| formula | space group | observed | functional | theoretical band gap [eV] |
|---|---|---|---|---|
| ordered Mg0.5Zn0.5O | P3m1 | Mg0.5Zn0.5O (alloy, P63mc): band gap = 4.5 eV (film) | GW (G0W0 from PBE) | 3.41 |